{"compound": "PrCoH", "space_group": "I4_1/amd", "method": "r2SCAN meta-GGA", "crystallographic density Dx [g/cm3]": 6.46, "energy above the convex hull of competing phases [meV per atom]": 156, "D(EF) [per eV per atom]": 0.28}
{"compound": "CaThNb2O8", "space_group": "C2", "method": "r2SCAN meta-GGA", "average volume per atom [Å3/atom]": 13}
{"compound": "cubic spinel germanium nitride", "method": "r2SCAN meta-GGA", "shear modulus μ [GPa]": 182, "elastic modulus (E) [GPa]": 438, "experimental value": "shear modulus = 188 GPa (laser ultrasonics)"}
{"compound": "Nb7Ge3", "space_group": "Pnma", "method": "r2SCAN meta-GGA", "E_form [eV atom⁻¹]": -0.5}
{"compound": "BaIr(PO4)2", "space_group": "C2/m", "method": "r2SCAN+rVV10", "crystallographic density Dx [g/cm3]": 5.38, "energy above the convex hull of competing phases [meV per atom]": 39, "cohesive energy per atom [eV atom⁻¹]": 5.60}
{"compound": "GaSn3Sb", "space_group": "C2/m", "method": "r2SCAN+rVV10", "shear modulus μ [GPa]": 27, "elastic modulus (E) [GPa]": 69}
{"compound": "hexagonal manganese antimonide(11-23) surface", "method": "r2SCAN meta-GGA", "specific surface energy [J/m²]": 0.8}
{"compound": "Fe32O35", "space_group": "P1", "method": "r2SCAN+U", "net magnetization [μB per atom]": 0.0}